DFT results

Formula; Space group; Case; Method; Remark; Result; lab value
potassium iodate; R3; -; AM05; -; "theoretical widest gap in the density of states around E_F 3.002 eV; theoretical HOMO-LUMO energy gap ΔE_HL 3.002 eV"; KIO3 (P1): optical gap = 4.02 eV (single crystal, 298 K, optical absorption edge)
Cd1 S2 Zn1(010) surface; Cm; thickness t = 3.9 Å; HSE06; -; "average nearest-neighbor distance ⟨d_NN⟩ 2.311 angstrom; slab thickness between the outermost nuclei 2.595 angstrom; shortest interatomic distance d_min 2.254 angstrom"; -
S2 Se1 Te1 Zn4; I-4; substitutional Sb on the Se site, 1 of 5 replaced; PBEsol; -; "theoretical widest gap in the density of states around E_F 1.001 eV; theoretical HOMO-LUMO energy gap ΔE_HL 0.000 eV"; -
MnFe2Ni; P3m1; (11-20) surface, 7.3 Å film; HSE12s; -; vacuum work function 3.77 eV; -
Cu1 O2 Sr1; Cmcm; substitutional W on the Cu site, 1 of 8 replaced; r²SCAN+SOC; doubtful: it includes the strain energy of another functional's geometry; ΔE_sub -0.93 eV; -
I1 K1 O6 Pt1(11-20) surface; P312; thickness t = 5.2 Å; r²SCAN; -; surface energy per unit area 0.91 J/m^2; -
N5 Ta4; I4/m; substitutional Ca on the Ta site, with 6.25% calcium; HSE03; doubtful: the cell isn't fully relaxed; density of electronic states g(E) within roughly 0.4 eV on either side of the Fermi level 0.154 states/eV per atom; -
Ge1 Hf1 O8 Sn2; P-4m2; substitutional N on the O site (next to 1 Hf and 2 Sn), 1 of 16 replaced; r²SCAN; -; "lattice parameter a 3.916 angstrom; lattice parameter c 10.24 angstrom; avg. dopant–NN distance (3 neighbors) 2.126 angstrom; lattice volume change on a per-atom basis 1.001 %"; -
Ca1 Ga5 Pd1 Pt1; Imm2; -; PBEsol; -; ΔE_f -0.59 eV atom⁻¹; -
Ca2 Ge2 Ni1 Rh1; P-4m2; neutral vacancy on the Ca sublattice, 24-site supercell; PBEsol; -; density of electronic states g(E) within roughly 0.4 eV on either side of the Fermi level 0.729 states/eV per atom; -
Ir1 O1 Sc3; Cmcm; neutral vacancy on the Sc sublattice (15-fold site), 30-site supercell; r²SCAN; -; largest displacement magnitude among host-lattice atoms 0.239 angstrom; -
fergusonite lanthanum niobate; -; substitutional Cd on the Nb site, 1 of 4 replaced; HSE06; -; "theoretical widest gap in the density of states around E_F 2.644 eV; theoretical HOMO-LUMO energy gap ΔE_HL 0.297 eV; net spin magnetisation per cell 3 μB; maximum spin magnetic moment on a single atom 0.659 μB"; undoped LaNbO4 (monoclinic fergusonite, C2/c): band gap = 4.35 eV (powder, UV-vis diffuse reflectance)
Sc3Si5; P1; neutral H interstitial, 32-atom cell; r²SCAN; -; largest displacement magnitude among host-lattice atoms 0.131 angstrom; -
Hf5 Mn4 Ru1; P4/mmm; -; PBEsol; -; cell volume per atom 15.5 Å3/atom; -
Co2 Ni6 Pd1(001) surface; C2/m; thickness t = 14.2 Å; HSE06; -; magnetic moment 1.06 μ_B/atom; -
GaAl2P2As; Cm; neutral Cu interstitial, 36-atom cell; r²SCAN; -; "theoretical widest gap in the density of states around E_F 1.696 eV; theoretical HOMO-LUMO energy gap ΔE_HL 0.000 eV"; -
S1 Si1 Te1; C2; -; BEEF-vdW; doubtful: the cell and its end members may not have kept one structure; excess enthalpy over a mechanical mixture of Ibam SiS2 and Ibam SiTe2 27.24 meV/atom; -
Ba4 I5 Sb1(100) surface; C2/m; thickness t = 10.1 Å; PBEsol; -; valence band maximum below the vacuum level 4.13 eV; -
Al1 La1 O6 Y2; Pmn21; substitutional Ca on the La site, 1 of 4 replaced; PET-OMat-S (machine-learned potential); -; ΔE_sub 2.19 eV; -
Al6 La2 Pt1 Si4; R-3m; substitutional Ga on the Si site (site 1 of 2), 1 of 16 replaced; r²SCAN; -; "lattice parameter a 4.191 angstrom; lattice parameter c 53.26 angstrom; avg. dopant–NN distance (4 neighbors) 2.535 angstrom; lattice volume change on a per-atom basis 0.195 %"; -
Al1 In1 Se3; R3m; sheet, 1L; rVV10; -; theoretical band gap E_g 0.83 eV; -
C3 N2 Ti8; C2/m; substitutional Bi on the Ti site (next to 3 C and 1 N), 1 of 16 replaced; PBEsol; -; ΔE_sub 5.81 eV; -
PtNi4CuAl4; Amm2; (010) surface, 3.8 Å film; PET-OMat-S (machine-learned potential); -; surface energy per unit area 1.75 J/m^2; -
Co2 Ni1 W1(100) surface; I4/mmm; thickness t = 7.2 Å; HSE06; -; density of electronic states g(E) within roughly 0.2 eV on either side of the Fermi level 0.709 states/eV per atom; -